Formula & Symmetry & System & experimental value & Theory & Remark & Result \\
\hline
CdNbCl$_4$ & C2/m & - & - & HSE06+D3(BJ) & - & formation energy -1.1 eV/atom \\
geversite (PtSb$_2$) & - & -0.75% (001) biaxial strain & unstrained PtSb2 (pyrite, Pa-3): band gap 0.1 eV (indirect, optical absorption) & DFT (PBEsol) & - & calculated energy gap 0.0 eV \\
GaCoMn$_2$ & F$\bar{4}$3m & +2.4% biaxial strain in (111), no Poisson relaxation & - & WC & - & density of states N(E) averaged over approximately E$_F$ ± 0.2 eV 1.068 states/eV per atom; average electron speed at the Fermi level 2.229 10⁵ m/s; spin polarization P close to the Fermi level -39.65 %; highest spin magnetic moment among all atomic sites 3.148 μ_B \\
ZnAgCsSe$_2$ & I$\bar{4}$m2 & - & - & hybrid DFT (HSE06) & - & atomic volume 28 Å³ per atom \\
CuAgBaAs$_2$ & I$\bar{4}$m2 & - & - & r2SCAN+SOC & - & calculated energy gap 0.0 eV \\
Cd$_3$Mg$_2$Se$_5$ & R$\bar{3}$m & - & - & hybrid DFT (HSE06) & - & calculated smallest valence-to-conduction band gap at the same k-point 1.267 eV \\
Cs$_4$H$_3$Br & Pmmm & - & - & r2SCAN+D4 & - & formation energy -0.7 eV/atom \\
V$_3$B$_4$ & Immm & -2% [100] uniaxial strain & V3B4 (Immm): a = 2.986, b = 3.03, c = 13.18 Å (diffraction, on the paper's own axes); unstrained V3B4 (orthorhombic, Immm): density 5.43 g/cm³ (theoretical density) & DFT (r2SCAN) & - & lattice parameter a 2.909 Å; unit-cell parameter b 3.041 Å; c 13.18 Å; crystal density 5.585 g cm⁻³; ⟨d$_{NN}$⟩ 1.943 Å; minimum first-shell distance around V 2.206 Å \\
Cu$_2$Mg$_2$Ba & I4/mmm & - & - & DFT (r2SCAN) & without LO-TO splitting & highest phonon wavenumber at q = 0 (without LO–TO splitting) 244 cm-1 \\
Y$_3$MgC & Pm$\bar{3}$m & - & - & AM05 & - & atomic volume 24 Å³ per atom \\
Ca$_3$GeO & Imma & +2.25% (001) biaxial strain & Ca3GeO (Imma): optical gap 0.8 eV (from a Tauc plot for a direct gap, at room temperature, by diffuse reflectance, on a pressed powder) & hybrid DFT (HSE06) & - & calculated energy gap 0.6 eV \\
HfSn$_2$SiO$_6$ & R3 & -1% (0001) biaxial strain & - & SCAN & - & calculated energy gap 2.3 eV \\
In$_2$B$_2$AsSb$_3$ & P$\bar{4}$m2 & - & - & PET-OMAD-S (machine-learned potential) & - & elastic modulus C$_{44}$ 26.03 GPa; Voigt-Reuss-Hill Poisson ratio ν$_{VRH}$ 0.331; Vickers hardness predicted by an empirical model 3.892 GPa; longitudinal sound speed in the polycrystalline material 4.120 km/s; speed of sound (shear waves, polycrystal) 2.071 km/s; Θ$_D$ (elastic) 240.1 K \\
LuHOSe & P2$_1$/m & - & - & DFT (r2SCAN) & - & formation energy -2.1 eV/atom \\
Ag$_3$Cd$_2$ & Immm & uniaxial strain ∥ [001]: -4.5%, transverse dimensions constant & - & PET-OMat-S (machine-learned potential) & - & strain energy 15.30 meV per atom; σ (uniaxial, tension positive) -6.277 GPa \\
AlGaSb$_2$ & P3m1 & - & - & PET-OMAD-S+D3(BJ) (machine-learned potential) & - & atomic volume 28 Å³ per atom \\
Co4NiPtGa6 & I4/mmm & - & - & SevenNet-0 (machine-learned potential) & doubtful: it relaxed to a cell whose proportions differ from the given one's by over 8% & formation energy -0.4 eV/atom \\
Cu$_2$AgCl$_4$ & I$\bar{4}$ & - & - & DFT (PBEsol) & - & K$_0$ 17 GPa \\
Sn$_8$Eu$_3$Ca & P$\bar{3}$m1 & - & - & PBEsol+SOC & - & density of states N(E) averaged over approximately E$_F$ ± 0.4 eV 1.111 states/eV per atom; highest spin magnetic moment among all atomic sites 6.566 μ_B; largest single-atom μ$_{orb}$ (magnitude) 0.206 μ_B; formation energy referenced to the P$\bar{3}$m1 phases of CaSn$_2$ and EuSn$_2$ 3.708 meV per atom \\
CdMg$_2$N$_2$ & C2/m & - & - & DFT (r2SCAN) & - & ⟨d⟩ from the Cd site to its 3 NNs 2.243 Å \\
Cd$_2$KNaAs$_2$ & P4mm & - & - & PET-OMAD-S (machine-learned potential) & - & formation energy -0.4 eV/atom \\
Sn$_5$PbS$_6$ & C2/m & - & - & TPSS & - & calculated energy gap 0.0 eV \\
Sc2TeSe & P-6m2 & - & - & DFT (PBEsol) & - & calculated energy gap 0.0 eV \\
Pd$_2$B & Pnnm & -1.2% (100) biaxial strain & - & hybrid DFT (HSE06) & - & density of states N(E) averaged over approximately E$_F$ ± 0.2 eV 0.209 states/eV per atom; strain energy 1.872 meV per atom; average in-plane stress (tensile positive) -2.143 GPa \\